Calculated properties

Crystal; Symmetry; Case; Theory; Remark; Result; lab value
trigonal CdMgSSe; P3m1, No. 156; (0001)-plane biaxial strain: -1.5%; r2SCAN; -; computed energy gap 1.90 eV; -
tetragonal CrCuGa2Rh4; P4/mmm, No. 123; -; PBEsol; -; magnetization M 0.00 Bohr magnetons per atom; -
tetragonal B7N5P2; I-4m2, No. 119; at 10 GPa; mBJ; -; computed energy gap 1.46 eV; -
trigonal Ba2Cd2O2SeTe; P3m1, No. 156; with the lattice vectors of Ba2Zn2O2SeTe; HISS; -; computed minimum direct band gap 2.239 eV; -
monoclinic O6PdV2; C2/m, No. 12; -; PBEsol; -; B_0 53 GPa; -
tetragonal AlBP2; P-4m2, No. 115; (001)-plane biaxial strain: +0.5%; B3LYP; -; computed energy gap 2.16 eV; -
rhombohedral InTe; R3m, No. 160; (0001)-plane biaxial strain: -1.5%; PBEsol on HSE06 bands + spin-orbit coupling; -; "directionally averaged electron mobility at 300 K 207.7 cm2/V·s; 300 K electron mobility averaged within the strain plane 184.0 cm2/V·s; mobility of electrons along the normal to the strained plane at T = 300 K 255.1 cm2/V·s; directionally averaged hole mobility at 300 K 259.8 cm2/V·s; average hole mobility in the strained plane at 300 K 111.8 cm2/V·s; hole mobility μ_⊥ at 300 K (perpendicular to the strain plane) 555.9 cm2/V·s"; unstrained InTe (I4/mcm): hole mobility = 150 cm²/(V s)
cubic GeIrV; F-43m, No. 216; -; PBEsol; -; "polycrystalline shear modulus in the Voigt-Reuss-Hill approximation 68.15 GPa; Hill Young's modulus E_H 184.0 GPa; c11 270.8 GPa; c12 172.0 GPa; c44 84.53 GPa"; -
monoclinic AlGa3N3Sb; Cm, No. 8; -; r2SCAN; -; wavenumber of the lowest-lying optical phonon at the Brillouin zone centre (negative if imaginary) 115.5 1/cm; -
cubic Li3Se4V; P-43m, No. 215; -; PET-OMat-S (machine-learned potential); -; B_0 10 GPa; -
rhombohedral AsAuCa2; R3m, No. 160; with the lattice vectors of Ba2AuAs; PBEsol; -; wavenumber of the lowest-lying optical phonon at the Brillouin zone centre (negative if imaginary) 32.74 1/cm; -
monoclinic Hg3SSe2; Cm, No. 8; -; PBEsol; -; ω_max(Γ) of the simulation cell 255.8 1/cm; -
InGa6P7; Imm2; -; MS0; doubtful: it includes the strain energy of another functional's geometry; formation energy per atom -0.40 eV/atom; -
BaSr3Sn2Te6; Cm; -; HISS; -; computed energy gap 2.06 eV; -
In2AlAs2Sb; Imm2; -; HSE06; -; electron effective mass 0.05 m₀; -
monoclinic Br2Se2Zr; C2/m, No. 12; -; PET-OMAD-S+D3(BJ) (machine-learned potential); -; formation energy per atom -1.27 eV/atom; -
AuZrPO5; C2/c; -; LDA; doubtful; harmonic mean of the directional hole effective masses 2.977 m₀; -
tetragonal Ge2Si3Sn; I-4m2, No. 119; [001] axis strained uniaxially by -1.2%; r2SCAN; -; "energy relative to the unstrained structure 1.119 meV per atom; uniaxial stress (+ tensile, − compressive) -1.239 GPa"; -
chalcopyrite CuGaSe2; -; (100)-plane biaxial strain: +1%; optB88-vdW; -; atomic volume 23.4 Å³/atom; unstrained CuGaSe2 (I-42d): volume = 21.76 Å³/atom (293 K, diffraction)
tetragonal CaCuPtSi2; I-4m2, No. 119; (001)-plane biaxial strain: -1.2%; PET-OMAD-S (machine-learned potential); -; wavenumber of the lowest-lying optical phonon at the Brillouin zone centre (negative if imaginary) 113.2 1/cm; -
hexagonal Br2IRb; P63/mmc, No. 194; -; SCAN; -; formation energy per atom -1.20 eV/atom; -
alpha-quartz GeO2; P3121; -; rigid-ion Morse (force field); -; atomic volume 16.6 Å³/atom; volume = 13.53 Å³/atom (diffraction)
cubic Cr2VW; Fm-3m, No. 225; -; PBEsol+DMFT; -; "highest long-lived on-site d-electron moment in the paramagnetic (PM) phase 0.089 μ_B; maximum short-time (τ = 0) d-shell moment 1.893 μ_B; quasiparticle mass enhancement 1/Z 1.192"; -
tetragonal Cu2GeLa2Si; P4mm, No. 99; -; PBEsol; -; ρ(300 K) 64.8 μΩ·cm; -